Computed values

InTe (C2/m), Va_In⁰ (site 1 of 3), supercell size: 36 atoms
functional: LDA
remark: doubtful
net magnetic moment of the simulation cell (spin only): 0.000 Bohr magnetons
largest single-site spin moment (m_max): 0.000 Bohr magnetons

SnCd3Pb4Se8 (Pm), Sn_i⁰, 32-atom host supercell, chemical potentials taken from the elemental phases
functional: LDA
remark: doubtful: it includes the strain energy of another functional's geometry
energy of formation: 0.58 eV

RuI3 (P63/mcm), I_Ru⁰, supercell of 24 atoms, under iodine-rich conditions
functional: LDA
remark: doubtful: it includes the strain energy of another functional's geometry
energy of formation: -1.13 eV

CaCO3 (001) surface (P-1), film 18.7 angstroms in thickness
functional: r²SCAN
VBM depth below vacuum: 6.28 eV

TlSe-type In0.5Ga0.5Te, P_In, substitution level 1/8
functional: PBEsol
remark: doubtful: the moment doesn't fit the electron count, so bands are partly filled on this k-mesh
net magnetic moment of the simulation cell (spin only): 1.753 Bohr magnetons
largest single-site spin moment (m_max): 0.454 Bohr magnetons

Pd5V2 (C2/c)
functional: HISS
calculated energy band gap: 0.00 eV

Zn2Hg3Cd3Se8 (Cmm2), Va_Zn⁰ (site 1 of 2), supercell size: 32 atoms
functional: r2SCAN+D3(BJ)
calculated largest Eg near the Fermi energy: 0.715 eV
calculated occupied-unoccupied gap: 0.000 eV

CuAu-type PtNi, Ge_Pt, substitution level 1/16
functional: vdW-DF-cx
remark: doubtful: it includes the strain energy of another functional's geometry
ΔE_sub: -0.71 eV

rhombohedral GaLaO3 (R-3c), Eu_La, 12.5% Eu doping
functional: r²SCAN
remark: doubtful: the run may have ended in a false, metastable or unconverged electronic or spin state
calculated largest Eg near the Fermi energy: 3.660 eV
calculated occupied-unoccupied gap: 0.142 eV
measured: undoped GaLaO3 (Pnma): band gap = 4.4 eV

Al3AuLa3 (C2/m), Va_La⁰ (next to 5 Al, 4 Au and 2 La), 42-atom host supercell, chemical potentials taken from the elemental phases
functional: PBEsol
energy of formation: 2.56 eV

MnTi3O8 (Cm)
functional: r²SCAN
calculated density: 3.904 g/cm³
mean nearest-neighbour (NN) spacing: 1.838 Å
length of lattice vector a: 12.10 Å
unit-cell edge length b: 3.730 Å
c-axis lattice parameter: 6.452 Å
conventional-cell β: 107.4 deg

rock-salt ScSe (Fm-3m), Mo_Sc, substitution level 1/16
functional: PBEsol
density of states within about 0.4 eV of the Fermi energy: 0.613 states/eV per atom

K2PdF3Cl (Amm2), In substituting for Pd, 1 in 4
functional: AM05
net magnetic moment of the simulation cell (spin only): 1 Bohr magnetons
largest single-site spin moment (m_max): 0.708 Bohr magnetons

YHBrI (P63mc), 2D sheet, 2-layer slab
functional: HSE06+D3
calculated energy band gap: 4.18 eV

PdTa2S6 (C2/m)
functional: HSE06+D3(BJ)
density of states within about 0.4 eV of the Fermi energy: 0.046 states/eV per atom

ZnMgCaBa (F-43m)
functional: MGGAC
density of states within about 0.4 eV of the Fermi energy: 0.807 states/eV per atom

Pt4SSe5Te2 (P3m1), P_Se (site 1 of 5), substitution level 1/15
functional: PET-OMat-S (machine-learned potential)
remark: doubtful: it includes the strain energy of another functional's geometry
ΔE_sub: 0.41 eV

HfRh6Si4 (P-6m2)
functional: LDA
density of states within about 0.4 eV of the Fermi energy: 0.411 states/eV per atom

theta-CuAl2, vanadium substituting for Cu, 25% V doping
functional: LDA
density of states within about 0.4 eV of the Fermi energy: 0.516 states/eV per atom

TiV2Ir (F-43m), (110) surface, 4.3 Å film
functional: PBEsol
specific surface energy: 2.67 J/m^2

V2Ta3CN4 (P-6m2), Va_C⁰, supercell size: 40 atoms
functional: PBEsol+DMFT
largest persistent d-electron local moment in the paramagnet: 0.203 Bohr magnetons
maximum short-time (τ = 0) d-shell moment: 1.763 Bohr magnetons

CdCsAs (P4/nmm)
functional: PBEsol
GH: 14.05 GPa
isotropic Young's modulus in the Voigt–Reuss–Hill (VRH) scheme: 34.39 GPa
elastic constant C11: 56.14 GPa
elastic constant C12: 9.10 GPa
elastic constant C13: 11.42 GPa

Y4C2Te (P21/m), Se_Te, substitution level 1/4
functional: v2-sregTM
density of states within about 0.4 eV of the Fermi energy: 0.510 states/eV per atom

θ-TaN (11-20) surface, film 8.8 angstroms in thickness
functional: r2SCAN+rVV10
density of states within about 0.2 eV of the Fermi energy: 0.488 states/eV per atom